CdIn2SiO6 (No. 146), ordered R3 structure with 62% unlike-atom pairs; HSE06; density 6.949 g/cm³; mean distance to the nearest neighbour 1.908 Å; lattice constant a 5.398 Å; lattice constant c 26.48 Å
lonsdaleite (C) (No. 194); r2SCAN; density 3.518 g/cm³; mean distance to the nearest neighbour 1.538 Å; lattice constant a 2.505 Å; lattice constant c 4.172 Å; mean distance from the C site to its 4 nearest neighbours 1.544 Å; vs expt.: a = 2.518, c = 4.178 Å (polycrystal, XRD); C (hexagonal diamond, P63/mmc): density = 3.51 g/cm³ (theoretical density)